Simulation summary

## As1 Na1 Sn1 [P63mc, no. 186]
PET-OMat-S+D3(BJ) (machine-learned potential) results
volume: 26.4 Å³ per atom

## Ga4 O8 Si1 [C2/m, no. 12]
r²SCAN results
highest zone-centre vibration of the computed cell: 869.8 cm⁻¹

## Cd1 F2 Se2 Sr2 [P-4m2, no. 115]
DFT-LDA results
remark: doubtful
hole mass (harmonic mean over directions): 0.643 m_e

## Al1 Mo3 W2 [P4/mmm, no. 123]
WC results
density of states within about 0.2 eV of the Fermi level: 0.947 states/eV per atom

## Ag2 Al3 Hf1 Ni1 Ti2 [Amm2, no. 38]
MACE-MPA-0 (machine-learned potential) results
lowest optical phonon at the zone centre (negative if imaginary): 86.55 cm⁻¹

## Ge1 Nb1 Pd1 Si1 [Pmn21, no. 31]
r2SCAN+D3(BJ)-ATM results
calculated band gap: 0.00 eV

## MgZnTe2 [R3m]
GGA-PBEsol results
energy of formation: -0.58 eV per atom

## BiNbO4 [I41/a]
PBE0 results
calculated band gap: 4.75 eV
observed: BiNbO4 (phase not stated): band gap 2.6 eV

## C1 Ge3 [P-4m2, no. 115]
r2SCAN+SOC results
density of states within about 0.2 eV of the Fermi level: 0.057 states/eV per atom

## Al1 C2 Mo2 V1 [P63/mmc, no. 194]
r²SCAN results
density of states within about 0.4 eV of the Fermi level: 0.607 states/eV per atom

## H1 O1 Se1 Y1 [P21/m, no. 11], ε_biax = -3% in the (001) plane
WC results
calculated smallest direct gap: 2.451 eV

## Ag2 Al2 Sr1 [I4/mmm, no. 139]
PET-MAD-S 1.6 (machine-learned potential) results
remark: without LO-TO splitting
top optical phonon: 302 cm⁻¹

## CaCoOS [Cmc21]
GGA-PBEsol results
largest spin moment on one atom: 1.815 μB
observed: CaCoOS (P63mc): ordered moment 2.72 μB (for Co, 8 K, neutron powder diffraction)

## ordered InTe0.5Se0.5 [P-6m2, no. 187]
r2SCAN+D3(BJ) results
volume: 32.6 Å³ per atom

## Rh4 Ta3 V1 [I4/mmm, no. 139]
r²SCAN results
density of states within about 0.2 eV of the Fermi level: 0.844 states/eV per atom

## MoV [Pm-3m]
TM results
density of states within about 0.2 eV of the Fermi level: 0.721 states/eV per atom
mean Fermi velocity: 6.338 10⁵ m/s

## Cu3 Ge1 La4 [Pmm2, no. 25], (001) in-plane biaxial strain of +2.4%, no out-of-plane cell relaxation
r²SCAN results
density of states within about 0.2 eV of the Fermi level: 1.111 states/eV per atom

## Ag1 Te1 Tl1 [Pnma, no. 62], (001) in-plane biaxial strain of +1.6%, no out-of-plane cell relaxation
HSE results
calculated smallest direct gap: 1.215 eV
energy relative to the unstrained cell: 3.356 meV/atom
mean in-plane stress, positive in tension: 1.116 GPa

## Mg1 Pd2 Sc3 [P4/mmm, no. 123]
PET-MAD-S 1.6 (machine-learned potential) results
volume: 19.6 Å³ per atom

## As3 Be4 Na1 [R-3m, no. 166]
r²SCAN results
hole mass (harmonic mean over directions): 0.337 m_e

## Au4 In1 Sn1 [Cmmm, no. 65]
PET-OMat-S (machine-learned potential) results
shear modulus (Hill average): 14.98 GPa
Young's modulus (Hill average): 42.33 GPa
Poisson's ratio (Hill average): 0.413
longitudinal speed of sound in a polycrystal: 2.699 km/s
transverse speed of sound in a polycrystal: 1.039 km/s
elastic Debye temperature: 128.4 K

## Rh1 Sb1 [P63/mmc, no. 194]
r2SCAN+SOC results
density of states within about 0.2 eV of the Fermi level: 0.455 states/eV per atom
mean Fermi velocity: 7.532 10⁵ m/s

## gamma2′-CdAu
GGA-PBEsol results
density of states within about 0.2 eV of the Fermi level: 0.302 states/eV per atom
mean Fermi velocity: 11.65 10⁵ m/s
Drude plasma energy (mean over directions): 8.811 eV
resistivity times mean free path, ρλ (mean over directions): 8.928 10⁻¹⁶ Ω m²

## BaSr3S4 [P4/mmm]
DFT-LDA results
calculated band gap: 1.97 eV

## ordered Mg0.75Cd0.25 [Pm-3m, no. 221]
r²SCAN results
volume: 21.6 Å³ per atom

## As6 Ge3 Hg1 Zn2 [C2, no. 5]
GGA-PBEsol results
lowest optical phonon at the zone centre (negative if imaginary): 39.79 cm⁻¹

## Ag1 La1 O1 [P4/nmm, no. 129]
mBEEF results
energy of formation: -2.22 eV per atom

## Mg2V2O7 [P-1], +1.6% uniaxial strain along [100]
r2SCAN+rVV10 results
calculated band gap: 3.04 eV

## Ge3SSeTe4 [P3m1]
DFT-LDA results
remark: doubtful: it includes the strain energy of another functional's geometry
energy of formation: 0.06 eV per atom

## Pt1 Ru1 W2 [P4/mmm, no. 123]
GGA-PBEsol results
elastic Debye temperature: 423.4 K

## Bi1 Ga1 Mg2 O6 [R3, no. 146], ε_biax = -1.5% in the (10-10) plane
QSGW results
calculated band gap: 4.02 eV

## Rb2TeO2F4 [I4/m]
GGA-PBEsol results
energy of formation: -2.09 eV per atom